Computed values

Task: estimate the rSCAN result for CsFeF6 (R-3m).
Answer: net spin moment 0.38 μB/atom

Q: What does HSE12s give for tetragonal PtNi<sub>4</sub> (I4/mmm)?
A: The net spin moment is 0.87 μB/atom.

Task: estimate the DFT-r2SCAN result for rhombohedral CrNbO<sub>3</sub> (R-3c).
Answer: net spin moment 1.00 μB/atom

Measurements on unstrained Fe0.5Co0.5 (Pm-3m) find a saturation moment per atom of 2.42 μB (magnetization).
Task: estimate the DFT-PBEsol result for α′-CoFe (+0.8% uniaxial strain along [001]).
Answer: net spin moment 2.24 μB/atom

Q: What does WC give for Ru2FeAl (Fm-3m) (spins up-up-down-down)?
A: The net spin moment is 0.00 μB/atom.

Q: What does DFT-r2SCAN give for orthorhombic UIrGe<sub>2</sub> (Immm)?
A: The net spin moment is 0.58 μB/atom.

Experiment gives RhFe (Pm-3m) a saturation moment per atom of 1.85 μB (CsCl-type, polycrystal, 52.0 at.% Rh; high-temperature ferromagnetic phase, extrapolated to 0 K, magnetization).
Task: estimate the DFT-PBEsol result for B2 RhFe.
Answer: net spin moment 2.10 μB/atom

Q: What does rSCAN give for Hf3Co2Cu2 (I4/mmm) (at 3 GPa)?
A: The net spin moment is 0.26 μB/atom.

Q: What does DFT-PBEsol give for orthorhombic Ta<sub>6</sub>MoCo<sub>5</sub> (Immm) (remark: not the ground state)?
A: The net spin moment is 0.61 μB/atom.

Task: estimate the DFT (LDA) result for monoclinic Cr<sub>2</sub>AlInSe<sub>6</sub> (Cm) (spins ferromagnetic).
Answer: net spin moment 0.60 μB/atom

Q: What does LDA (VWN) give for TiFe2In (P4/mmm)?
A: The net spin moment is 0.24 μB/atom.

Q: What does DFT-PBEsol give for tetragonal Fe<sub>4</sub>Pt<sub>6</sub>CoNi (P4/mmm) (at 2 GPa)?
A: The net spin moment is 1.31 μB/atom.

Task: estimate the r2SCAN+rVV10 result for tetragonal VFe<sub>3</sub> (I4/mmm) (remark: doubtful).
Answer: net spin moment 1.47 μB/atom

Task: estimate the WC result for tetragonal EuMgBi<sub>2</sub> (I4/mmm).
Answer: net spin moment 1.71 μB/atom

Q: What does DFT-PBEsol give for tetragonal MnTaMoIr (P4/nmm)?
A: The net spin moment is 0.73 μB/atom.

Task: estimate the DFT (LDA) result for YMnFeSi2 (F222).
Answer: net spin moment 0.46 μB/atom